DFT results

Measurements on HgSb4S8 (C2/c) find a volume of 24.64 Å³/atom (diffraction). At the HSE06 level, livingstonite HgSb₄S₈ shows an average volume per atom of 26.1 A^3/atom.
When AgAlS2 (I-42d) is measured, the volume is 20.80 Å³/atom (diffraction). According to PBEsol, chalcopyrite silver aluminium sulfide has an average volume per atom of 20.7 A^3/atom.
According to B3LYP, Ti₂AlC MAX phase [P6₃/mmc] has an average volume per atom of 14.0 A^3/atom.
In experiments on CoO (Fm-3m), the volume is 9.65 Å³/atom (diffraction). According to BEEF-vdW, rocksalt cobalt(II) oxide has an average volume per atom of 9.8 A^3/atom.
Measurements on Sn2Ta2O7 (Fd-3m) find a volume of 13.08 Å³/atom (diffraction). At the B3LYP level, Sn2Ta2O7 [Fd-3m] shows an average volume per atom of 14.0 A^3/atom.
As measured, Mn5Si3 (P63/mcm) has a volume of 12.38 Å³/atom (diffraction). At the PBE0 level, D8₈ Mn₅Si₃ shows an average volume per atom of 13.4 A^3/atom.
Experimentally, H4B2O4 (P21/c) has a volume of 8.98 Å³/atom (273 K, diffraction). According to rVV10, monoclinic H₄B₂O₄ (bis-boronic acid) [P2₁/c] has an average volume per atom of 8.8 A^3/atom.
According to vdW-DF3-opt2, schreibersite (triiron phosphide) has an average volume per atom of 10.9 A^3/atom.
In experiments on Er2CdS4 (Fd-3m), the volume is 24.42 Å³/atom (diffraction). According to HSE06+D3, spinel Er₂CdS₄ has an average volume per atom of 23.9 A^3/atom.
As measured, NbF5 (C2/m) has a volume of 14.72 Å³/atom (diffraction). At the r2SCAN0 level, monoclinic NbF₅ (niobium pentafluoride) [C2/m] shows an average volume per atom of 14.4 A^3/atom.
In the lab, CoSb3 (Im-3) shows a volume of 23.69 Å³/atom (diffraction). According to r2SCAN-L, cubic CoSb₃ (cobalt triantimonide) [Im3̄] has an average volume per atom of 23.6 A^3/atom.
In experiments on BaCrO4 (Pnma), the volume is 15.38 Å³/atom (diffraction). According to r2SCAN0, BaCrO4 [Pnma] has an average volume per atom of 15.2 A^3/atom.